Calculated properties

formula & symmetry & system & functional & volume [Å³ per atom] & experiment \\
\hline
HfLuTe & I4/mmm & - & r2SCAN+rVV10 & 23.1 & - \\
NaRhO2 & R-3m & - & PBE & 11.2 & volume 10.75 Å³/atom (diffraction) \\
yttrium iodide & R-3 & - & HSE06+D3 & 39.7 & volume 42.23 Å³/atom (293 K, diffraction) \\
Li2MgS2 & Pmn21 & - & r2SCAN & 18.5 & - \\
CrLa2O6 & C2/c & - & PBE & 14.5 & volume 14.26 Å³/atom (diffraction) \\
Ca3Y2Mn4O11 & P1 & - & r2SCAN+U & 13.7 & - \\
BFeNi & P4/mbm & - & r2SCAN & 8.9 & - \\
Li3Sb2Sc & P-3m1 & - & r2SCAN & 19.7 & - \\
Au2CsF7 & Ccce & - & r2SCAN & 17.8 & - \\
AlBr10Na3Zr & R3m & - & r2SCAN & 35.2 & - \\
palladium(II) bromide & I41/a & spin-unpolarized & r2SCAN+rVV10 & 25.5 & PdBr2 (C2/c): volume 27.39 Å³/atom (diffraction) \\
ferric oxide & Pna21 & - & r2SCAN+U+rVV10 & 10.6 & volume 10.56 Å³/atom (diffraction) \\
AuI4O12Rb & C2 & - & PBE & 18.5 & volume 16.34 Å³/atom (293 K, diffraction) \\
Ag3Fe2O5 & P-1 & - & r2SCAN+U & 12.8 & - \\
AlZrSe3 & P21/c & - & r2SCAN & 26.7 & - \\
B7H3O9 & R3 & - & PBE & 26.6 & - \\
MnNaS6Sn2 & P312 & - & PBE & 24.1 & - \\
F12Sb3Sc & Cm & - & r2SCAN+D3 & 14.2 & - \\
ScZrMn4 & P-3m1 & - & r2SCAN & 16.8 & - \\
IrSiV & Pnma & spin-unpolarized & r2SCAN & 13.6 & - \\
BaBrCuO2 & Cmcm & - & r2SCANh & 21.8 & - \\
Eu6PbSnO2 & P4/mmm & - & r2SCAN & 25.3 & - \\
Al4Au2Ga6Pt3 & I4/mmm & - & r2SCAN & 17.8 & - \\
F6VZr & Fm-3m & - & r2SCAN+rVV10 & 16.7 & volume 16.74 Å³/atom (diffraction) \\
Ru6B8P & Cm & - & r2SCAN & 9.9 & - \\
BF5Mn & Cmc21 & - & r2SCAN+U & 14.8 & - \\
CaIrSi3 & I4mm & - & PBE & 17.6 & - \\
BiBr6Y & Fdd2 & - & PBE & 40.9 & - \\
AlC2KO6 & R-3m & - & r2SCAN+rVV10 & 10.9 & - \\
rubidium auride & Pm-3m & - & r2SCAN & 34.4 & volume 34.41 Å³/atom (293 K, diffraction) \\
B2F7Na & R-3 & - & r2SCAN & 15.2 & - \\
CuGaMn2 & F-43m & - & r2SCAN+rVV10 & 13.3 & - \\